DFT results

stannite Cu2ZnGeSe4 in I-42m, -2.4% uniaxial strain along [100]
functional: HSE06
theoretical energy gap: 0.85 eV
experiment: unstrained Cu2ZnGeSe4 (phase not stated): band gap = 1.63 eV (direct)

TiGaAl2 in I4/mmm, on the lattice of ZrGaAl2
functional: AM05
theoretical energy gap: 0.00 eV

GeO2 in P21/c, no. 14
functional: HSE06
theoretical energy gap: 5.55 eV
experiment: GeO2 (rutile, P42/mnm): band gap = 4.68 eV (10 K, optical absorption)

TiSn3S5Se3 in R3m, no. 160
functional: HSE06
theoretical energy gap: 1.02 eV

Zn5S2SeTe2 in Cm, no. 8, +2% (001) biaxial strain, out-of-plane dimension fixed
functional: HSE06
theoretical energy gap: 1.85 eV

ordered Al0.5Ga0.5Co in Fm-3m, no. 225
functional: HSE06
theoretical energy gap: 0.00 eV

rhombohedral WS2, applied [11-20]–[1-100] shear of +1.2%
functional: LDA
theoretical energy gap: 1.06 eV
experiment: unstrained WS2 (3R, R3m): optical gap = 2.07 eV

ordered Mg0.5Cd0.5Te in P-4m2, no. 115
functional: HSE06
theoretical energy gap: 2.31 eV

HfPdCuGa2 in I-4m2, no. 119
functional: HSE12s+SOC
theoretical energy gap: 0.00 eV

Cd4S3Se in P-4m2
functional: HSE06
theoretical energy gap: 1.91 eV

Sc3Se2P2 in C2/m, no. 12
functional: optB88-vdW
theoretical energy gap: 0.00 eV

Cs3NaMoWO8 in P3m1, +1% biaxial strain in the (0001) plane
functional: r2SCAN
theoretical energy gap: 5.09 eV

MgCdZnO3 in P3m1
functional: PBEsol0
theoretical energy gap: 2.61 eV

AlIn4P4Sb in P1, no. 1
functional: SCAN
theoretical energy gap: 1.03 eV

GeSn2 in P3m1, +4.5% uniaxial strain along [0001], other dimensions held
functional: PBEsol
theoretical energy gap: 0.00 eV

PtPdTe3S in P3m1, no. 156
functional: PBEsol+DMFT
theoretical energy gap: 0.00 eV